- hcp Tc (space group P63/mmc), -1.2% strain applied along the [1-100] axis: r²SCAN volume per atom 14 Å³ per atom [expt.: unstrained Tc (P63/mmc): volume = 14.30 Å³/atom (diffraction)]
- BaCa3Al2Nb2O12 (space group I4mm): GGA-PBE theoretical energy band gap 1.0 eV
- Cl4 Cs1 In1 (space group P42/nmc): SevenNet-l3i5+D3(BJ) (machine-learned potential) volume per atom 38 Å³ per atom
- Mg1 S3 Se1 Zn3 (space group P3m1): GGA-PBEsol cell parameter a 3.882 Å, lattice parameter c 12.77 Å, crystallographic density Dx 3.942 g/cm^3, ⟨dNN⟩ 2.345 Å
- Br1 Cd4 P1 Te2 (space group Pmm2), +2.4% strain applied along the [100] axis: GGA-PBE harmonic mean of the directional hole effective masses 0.346 m_e, strain energy 2.503 meV atom⁻¹, uniaxial stress (tension positive) 0.990 GPa
- 8H-SiC (space group P63mc), +2% biaxial strain in the (0001) plane: GGA-PBEsol strain energy 14.70 meV atom⁻¹, average in-plane stress (σxx + σyy)/2 (tensile > 0) 10.95 GPa
- Cd1 Mn2 Te3 (space group P3m1), -1% strain applied along the [0001] axis: HSE net magnetization 0.0 Bohr magnetons per atom
- PbSnSSe (space group Amm2): vdW-DF-C09 harmonic mean of the directional hole effective masses 0.124 m_e
- Mn1 Nb1 Pb2 Si2 (space group C2/m): SCAN net magnetization 0.6 Bohr magnetons per atom
- Ag1 Au2 Sn1 (space group Pmm2), +2.4% strain applied along the [010] axis: DFT-LDA density of states N(E) averaged over approximately EF ± 0.2 eV 0.301 states/eV per atom
- Ni1 Ru1 (space group P3m1): GGA-PBE cell parameter a 2.659 Å, lattice parameter c 12.29 Å, crystallographic density Dx 10.58 g/cm^3, ⟨dNN⟩ 2.541 Å
- Hf1 O6 Sn1 Zn2 (space group R3), applied [0001]–[11-20] shear of +3%: AM05 average electron effective mass 0.28 m_e
- Li2 O8 Pd3 S1 (space group R-3m): MACE-MPA-0 (machine-learned potential) formation energy -0.9 eV per atom
- In3GaN4 (space group Pm): GGA-PBEsol (remark: doubtful: the gap is so narrow that the bands may be crossed or inverted) theoretical energy band gap 0.0 eV
- Al1 Ga2 In1 Sb4 (space group Pmm2), external pressure of 6 GPa: GW (G0W0@PBE) theoretical energy band gap 1.1 eV
- In2 Li1 Mg1 (space group F-43m): GGA-PBEsol volume per atom 22 Å³ per atom